Simulation summary

Zr2N2O in No. 139, point defect Zr_i⁰, 25-atom cell, from the pure elements
functional: r2SCAN+D3(BJ)
formation energy: 1.72 eV

CeYRh2P2 in No. 7
functional: HSE
volume: 18.4 Å³ per atom

Cd8SeTe7 in No. 156, point defect As_Se, 1 in 4
functional: r²SCAN
substitution energy: 2.06 eV

BaIrO3(11-20) surface in No. 186, 11.4 Å film
functional: GGA-PBEsol
work function: 4.11 eV

BaSr2IrO6 in No. 12
functional: HSE
volume: 15.8 Å³ per atom

orthorhombic CaGe2O5
functional: HSE
calculated widest gap near the Fermi level: 4.828 eV
calculated gap between filled and empty levels: 4.828 eV

Cr4AgZnSe8 in No. 119, point defect Bi_Se (next to 1 Ag and 3 Cr), 1 in 16
functional: r²SCAN
lattice constant a: 7.523 Å
lattice constant c: 10.78 Å
mean distance from the doped site to its 4 nearest neighbours: 2.797 Å
change in volume per atom: 2.103 %

La2Cr2CSi2 in No. 139
functional: r²SCAN
density of states within about 0.4 eV of the Fermi level: 0.735 states/eV per atom

Sc2Zn2O5 in R3m, Pb substituting for Sc (5-fold site), 1 in 8
functional: HSE
remark: doubtful
calculated widest gap near the Fermi level: 1.260 eV

Zn2BiVO6 in No. 2, point defect Cd_Bi, 1 in 4
functional: r²SCAN
calculated widest gap near the Fermi level: 2.532 eV
calculated gap between filled and empty levels: 0.275 eV
experimental value: undoped Zn2BiVO6 (P-1): band gap = 2.4 eV (powder, diffuse reflectance)

β-TeO3, point defect Ta_Te, 25% Ta
functional: r²SCAN
lattice constant a: 5.042 Å
lattice constant c: 13.29 Å
mean distance from the doped site to its 6 nearest neighbours: 1.961 Å
change in volume per atom: 5.710 %

Zr6MoAg in No. 12
functional: GGA-PBEsol
remark: doubtful: it relaxed to a cell whose proportions differ from the given one's by over 8%; without LO-TO splitting
highest zone-center phonon frequency: 189 cm⁻¹

MgAcReO6 in No. 149
functional: r²SCAN
calculated smallest direct gap: 2.288 eV

SrRuIrGa2(100) surface in No. 119, 12.7 Å film
functional: r²SCAN
density of states within about 0.2 eV of the Fermi level: 0.616 states/eV per atom

NiAl2(100) surface in No. 12, 12.8 Å film
functional: r²SCAN
surface energy: 1.16 J/m²

Zr4CoPt in I422, (100) surface, 6.5 Å film
functional: SOGGA
remark: doubtful: it includes the strain energy of another functional's geometry
surface energy: 2.13 J/m²